| formula | space group | case | theory | remark | result | measured |
|---|---|---|---|---|---|---|
| silver copper sulfide | Cmcm | - | r2SCAN+rVV10 | - | me* 0.50 m0 | - |
| GaAsBr | P-3m1 | - | r2SCAN+rVV10 | - | maximum eigenvalue of the hole effective-mass tensor 4.31 m0; VB1–VB2 splitting at the VBM 0.00 eV; minimum energy separation to the next conduction band for states near the CBM 0.53 eV; minimum splitting between the top two valence bands near the VBM 0.00 eV; splitting between the spin-up and spin-down conduction band minima 0.00 eV; splitting between the spin-up and spin-down valence band maxima 0.00 eV | - |
| ordered Ga2Ge0.5Si0.5Te | I-4 | - | r2SCAN meta-GGA | - | net magnetization 0.00 μ_B/atom | - |
| NiMo2VB3 | Cmcm | - | r2SCAN+rVV10 | - | formation energy from the elements -0.63 eV/atom | - |
| AlNaSi | P4/nmm | - | r2SCAN meta-GGA | - | crystal density 2.10 g/cm³; atomisation energy per atom 3.26 eV/atom; electronic density of states at the Fermi level N(EF) 0.126 per eV per atom | - |
| PdLi2F4 | P-1 | - | vdW-DF-cx | - | net magnetization 0.00 μ_B/atom | - |
| cubic lanthanum oxyfluoride | F-43m | wavelength: 1064 | at 1064 nm, r2SCAN carried to HSE06's gap by Miller's rule | - | largest effective nonlinear optical coefficient d_eff under phase matching at 1064 nm 0.00 pm/V; phase-matched figure of merit d_eff²/n³ at 1064 nm 0.00 pm²/V²; orientationally averaged second-order non-linear coefficient d for a 1064 nm pump 4.38 pm/V; largest second-harmonic d coefficient for all-parallel polarisations at a fundamental wavelength of 1064 nm 5.99 pm/V | - |
| Zr4C3O | R-3m | - | r2SCAN meta-GGA | - | formation energy from the elements -1.49 eV/atom | - |
| Ga6Ni4Co | P4/mmm | - | r2SCAN, from the Fermi surface | - | direction-averaged plasma frequency 5.43 eV | - |
| Ca3TeBr4 | P-3m1 | - | r2SCAN+D3 | - | crystal density 3.64 g/cm³; energy relative to competing phases 6 meV per atom | - |
| Li4ZnAs2 | R3m | - | HSE06 hybrid DFT | - | calculated VBM–CBM gap 1.27 eV | - |
| Bi5CsS8 | C2/m | - | r2SCAN+rVV10 | - | formation energy from the elements -0.58 eV/atom | - |
| BaSrMg4 | P63mc | wavelength: 633, thickness: 10 | PBE, from the optical spectrum | - | free-carrier plasma energy 3.00 eV | - |
| Mg2PtGa | P63/mmc | - | r2SCAN, from the optical spectrum | - | free-carrier plasma energy 5.59 eV | - |
| NbRbOI4 | C2 | - | rev-vdW-DF2 | - | crystal density 4.95 g/cm³; energy relative to competing phases 14 meV per atom | - |
| Zn3Li3PTe3 | Cmc21 | - | HSE06 hybrid DFT | - | cell volume per atom 23.0 Å³/atom | - |
| nitryl chloride | P21 | - | optB86b-vdW | - | energy relative to competing phases 30 meV per atom | - |
| MoLaLi3N4 | I222 | - | r2SCAN meta-GGA | - | formation energy from the elements -0.92 eV/atom | - |
| Hg3Li5 | P63/mcm | - | r2SCAN meta-GGA | - | α_sol (flat surface) 17 %; plasmonic FOM (−Re ε/Im ε) at 633 nm 2.24; reflectivity at 633 nm 84 %; visible light transmission (VLT) at 10 nm film thickness 39 %; reflectance contrast between polarisations at 633 nm 4 points; intermediate-to-maximum principal plasma frequency ratio 0.75 | - |
| Cs2Zn2Te5 | C2/m | - | r2SCAN+rVV10 | - | net magnetization 0.00 μ_B/atom | - |
| lithium sodium sulfate | P1 | - | HSE06 hybrid DFT | - | calculated VBM–CBM gap 7.39 eV | - |
| magnesium tungstate | C2/m | - | r2SCAN meta-GGA | - | cell volume per atom 12.7 Å³/atom | MgWO4 (P2/c): volume = 11.00 Å³/atom (diffraction) |
| Pd2MnAs | Fm-3m | - | r2SCAN meta-GGA | - | transport spin polarization 29 %; lowest Drude plasma frequency in any crystal direction 5.18 eV; ħω_p (largest principal component) 5.18 eV; resistivity scaling figure of merit ρ0 × λ 12.3 10⁻¹⁶ Ω m²; ρλ figure of merit along the optimum axis 12.3 10⁻¹⁶ Ω m²; ρ × λ (worst-case axis) 12.3 10⁻¹⁶ Ω m² | - |
| aluminum selenide | Cc | - | HSE06+D3 | - | formation energy from the elements -0.96 eV/atom | formation enthalpy = -569 kJ/mol (298 K, thermochemical tables) |
| ScCa2SbO6 | R3 | - | r2SCAN meta-GGA | - | crystal density 4.60 g/cm³; energy relative to competing phases 24 meV per atom; atomisation energy per atom 5.72 eV/atom | - |
| Ti2MoAl | Fm-3m | - | DFT (PBEsol) | - | ρel-ph (T = 300 K, lowest-resistivity direction) 36.54 μΩ·cm; ratio of the resistivity along the least conductive direction to that along the most conductive 1.00; ρph(77 K) from Ziman's resistivity formula 4.32 μΩ·cm; relative temperature coefficient of the electron-phonon resistivity, d(ln ρ)/dT, at room temperature 0.38 % per K; Drude scattering time τ at room temperature 10.5 fs; plasma frequency (PBEsol) 3.57 eV | - |
| scandium oxyiodide | P4/nmm | - | DD-r2SCANH with spin-orbit coupling | - | lowest direct band-to-band transition energy minus band gap in DD-r2SCANH 0.40 eV | - |
| AgYS2 | I41md | - | r2SCAN meta-GGA | - | calculated VBM–CBM gap 1.27 eV | - |
| ScNa2IO6 | R-3 | - | r2SCAN meta-GGA | without LO-TO splitting | ω_max(Γ) 819 cm-1 | - |
| Pt2PdS6 | P-31m | temperature: 300 | Boltzmann equation in PET-MAD, on a structure that the potential relaxed and DFT didn't | - | relative weight of the Wigner coherence term in κ_lat at room temperature (BTE with an ML interatomic potential) 0.0 %; τ_4ph⁻¹/τ_tot⁻¹ for heat-carrying phonons at room temperature (machine-learned potential, Boltzmann equation) 6 %; phonon mean free path at 50% cumulative lattice thermal conductivity at room temperature (BTE, machine-learning potential) 233.0 nm | - |
| beta-potassium ditelluride | - | - | r2SCAN+rVV10 with independent particles and HSE06's gap, at long wavelengths | - | independent-particle birefringence Δn in the long-wavelength limit 0.566; static refractive index in the independent-particle approximation 2.19 | - |
| GaCu2BSe4 | I-4 | - | HSE06 hybrid DFT | - | net magnetization 0.00 μ_B/atom | - |